Simulation summary

formula, space group, case, functional, remark, result, expt.
RaAl2Br6, R3, -, rVV10, doubtful, hole effective mass (harmonic mean over directions) 2.274 mₑ, -
FeGeO3, Pmma, -, HSE06, doubtful: it includes the strain energy of another functional's geometry, enthalpy of formation -1.61 eV atom⁻¹, -
Rb2CaMgSb2, P-4m2, -, r2SCAN, -, cell parameter a 5.120 Å; lattice constant c 8.570 Å; volumetric mass density 3.539 g/cm3; mean nearest-neighbor separation 3.316 Å, -
Ta3Mn3Ir3Al2Tl, Imm2, -, HISS, -, mean atomic volume 14.5 A^3/atom, -
WC-type RuB, -, +2.4% isotropic strain within the (11-20) plane, r2SCAN, -, calculated energy band gap 0.00 eV, -
GaIn2SbTe6, Pm, -, rVV10, -, mean atomic volume 31.8 A^3/atom, -
Bi2AsS, R-3m, -, r2SCAN, without LO-TO splitting, highest optical phonon frequency at Γ 167 cm⁻¹, -
IrIn6, P4/mmm, -1% isotropic strain within the (001) plane, HSE06, -, mean atomic volume 23.8 A^3/atom, -
IrCuZn4, P4/mmm, -, r2SCAN, -, electron-phonon resistivity at 300 K 15.4 μΩ·cm, -
TaN, P-62m, +0.8% biaxial strain in the (0001) plane, TM, -, mean atomic volume 11.5 A^3/atom, unstrained TaN (P-62m): volume = 11.34 Å³/atom (diffraction)
PdIn2SnBi, P3m1, -, optB88-vdW, -, bulk modulus B 46 GPa, -
V2Rh3, Immm, at a pressure of 16 GPa, MS-B86bl, -, density of states within about 0.2 eV of the Fermi energy 0.931 states/eV per atom, -
CsScSe2, P-3m1, -, r2SCAN, -, volumetric mass density 4.707 g/cm3; mean nearest-neighbor separation 2.965 Å; cell parameter a 4.031 Å; lattice constant c 8.416 Å; average Cs-site bond length (6 nearest neighbors) 3.587 Å, -
Zr3SSe3Te2, P3m1, -, HSE06+D3(BJ), -, mean atomic volume 24.8 A^3/atom, -
BaIn2, Imma, +1.5% isotropic strain within the (001) plane, PBEsol, -, lowest zone-center optical phonon frequency (negative if imaginary) 55.96 cm⁻¹, -
ZnSiN2, R-3m, -, PBEsol, -, lowest zone-center optical phonon frequency (negative if imaginary) 96.12 cm⁻¹; average ε∞ 6.745; polarization-averaged long-wavelength refractive index 2.597; birefringence (ne − no) 0.157, "ZnSiN2 (Pna21): refractive index = 2.179 (film, at 676.4 nm, in the basal plane, TE min guided mode, assumed to be n_x)"
Ca2DyO3, P-3m1, -, HSE06, -, calculated energy band gap 0.00 eV, -
Ca2ZnNi2, Immm, +0.8% isotropic strain within the (100) plane, HSE06, without LO-TO splitting, highest optical phonon frequency at Γ 207 cm⁻¹, -
α-oxygen (O), -, at a pressure of 1.5 GPa, HSE06+D3, doubtful: two programs disagree under rVV10, b lattice parameter 3.201 Å; mean nearest-neighbor separation 1.208 Å, -
CaLa2Ga, P4mm, -, LDA, doubtful: it includes the strain energy of another functional's geometry, enthalpy of formation -0.19 eV atom⁻¹, -
monoclinic InSe, C2/m, -, r²SCAN+D3(BJ), -, volumetric mass density 5.991 g/cm3; mean nearest-neighbor separation 2.678 Å; cell parameter a 11.73 Å; b lattice parameter 4.104 Å; β (conventional cell) 110.3 deg; shortest In nearest-neighbor distance 2.678 Å, InSe (phase not stated): density = 5560 kg/m³
Zr2WN3, P-3m1, -, PET-OMat-S (machine-learned potential), -, modulus of rigidity (Hill average) 98.12 GPa; Hill-averaged Young's modulus 262.9 GPa; elastic modulus C11 382.6 GPa; elastic modulus C12 214.7 GPa; elastic modulus C13 222.4 GPa; elastic modulus C33 380.9 GPa, -
Mg2MnHf3Ir6, Immm, -, BEEF-vdW, -, density of states within about 0.4 eV of the Fermi energy 0.325 states/eV per atom; spin polarization around the Fermi energy 4.81 %; maximum spin magnetic moment on a single atom 3.919 Bohr magnetons, -
TaAs, I41md, +1.5% [001] uniaxial strain, AM05, -, lowest zone-center optical phonon frequency (negative if imaginary) 124.8 cm⁻¹, -